| Compound | Space group | System | Theory | Remark | Result | experiment |
|---|---|---|---|---|---|---|
| Al2B3N5 | I-4m2 | at 4 GPa | LDA | - | cell volume per atom 7.3 Å³/atom | - |
| Rb2InBiI6 | R3 | at 2 GPa | r²SCAN | doubtful | cell volume per atom 42.3 Å³/atom | - |
| MgSiO3 (magnesium metasilicate) | C2/m | - | GGA-PBEsol | - | heat of formation -2.88 eV/atom | MgSiO3 (enstatite, Pbca): formation enthalpy -1547.8 kJ/mol, or -3.2084 eV/atom (298 K) |
| chalcopyrite LiInS2 | I-42d | - | TM | - | cell volume per atom 22.3 Å³/atom | LiInS2 (Pna21): volume 22.43 Å³/atom (diffraction) |
| BaAlGaSe4 | Ama2 | +3% uniaxial strain along [001] | DD-RSH-CAM | - | calculated direct band gap 4.078 eV | - |
| cubic tungsten monocarbide | - | - | optB88-vdW | - | D(E) averaged from about 0.2 eV below to about 0.2 eV above EF 0.555 states/eV per atom | - |
| BIn2LaNi2 | P4/mmm | - | PET-OMat-S (machine-learned potential) | - | heat of formation -0.26 eV/atom | - |
| Bi2PSbTl4 | I-4 | - | r²SCAN | without LO-TO splitting | highest Γ-point phonon frequency 251 cm-1 | - |
| As3SbSr8 | Amm2 | - | r²SCAN | - | heat of formation -1.04 eV/atom | - |
| Mo2N2TiV | Imm2 | - | HSE06 | - | D(E) averaged from about 0.2 eV below to about 0.2 eV above EF 0.400 states/eV per atom | - |
| ZrSi2-type hafnium digermanide | - | - | GGA-PBEsol | - | cell volume per atom 17.4 Å³/atom | volume 18.03 Å³/atom (diffraction) |
| Au2NbV | P4/mmm | - | PBEsol+DMFT | - | largest persistent d-electron local moment in the paramagnet 0.867 Bohr magnetons; instantaneous d-shell moment (maximum over sites) 2.114 Bohr magnetons; QP mass enhancement 1.514 | - |
| Li3MgSc8 | Cm | - | r²SCAN+D3(BJ) | - | heat of formation 0.09 eV/atom | - |
| BaCaOSe | P63mc | - | LC-ωPBE | - | cell volume per atom 27.5 Å³/atom | - |
| K2PtS2 | Cmc2_1 | - | r²SCAN | - | heat of formation -1.12 eV/atom | - |
| Cu4Se5Te | I4/m | - | GGA-PBEsol | - | ρ 7.182 g/cm³; average nearest-neighbor distance 2.528 angstrom; a 8.219 angstrom; lattice parameter c 5.317 angstrom; average Cu-site bond length (6 nearest neighbors) 2.593 angstrom | - |